First-principles data

HSE predicts that Nb2N3 (Pnma) has a bulk modulus calculated with the HSE06 hybrid functional of 342 GPa, a shear modulus (HSE06) of 165 GPa and an E (HSE06) of 426 GPa. Measurements on it find a bulk modulus of 300 GPa (compression in a diamond anvil cell). HSE predicts that Ag2BiIO6 (R-3) has a bulk modulus calculated with the HSE06 hybrid functional of 129 GPa, a shear modulus (HSE06) of 43 GPa and an E (HSE06) of 117 GPa. HSE06+D3 predicts that Zn6SbAs3 (Ia-3) has a bulk modulus calculated with the HSE06 hybrid functional of 64 GPa, a shear modulus (HSE06) of 32 GPa, an E (HSE06) of 82 GPa, a B/G of 2.01 and a smallest directional shear modulus of 22.5 GPa. HSE06+D3 gives Cr3Si4O12 (P-1) a bulk modulus calculated with the HSE06 hybrid functional of 63 GPa, a shear modulus (HSE06) of 30 GPa and an E (HSE06) of 77 GPa. HSE predicts that K2VO(SO4)2 (Cc) has a bulk modulus calculated with the HSE06 hybrid functional of 28 GPa, a shear modulus (HSE06) of 16 GPa and an E (HSE06) of 40 GPa. HSE predicts that Ag2ZnIn (Pmmn) has a bulk modulus calculated with the HSE06 hybrid functional of 77 GPa, a shear modulus (HSE06) of 30 GPa and an E (HSE06) of 79 GPa. HSE06+D3 predicts that SeO2 (Cccm) has a bulk modulus calculated with the HSE06 hybrid functional of 18 GPa, a shear modulus (HSE06) of 8 GPa and an E (HSE06) of 20 GPa. HSE gives BaB5O4 (Pmn21) a bulk modulus calculated with the HSE06 hybrid functional of 148 GPa, a shear modulus (HSE06) of 102 GPa and an E (HSE06) of 249 GPa.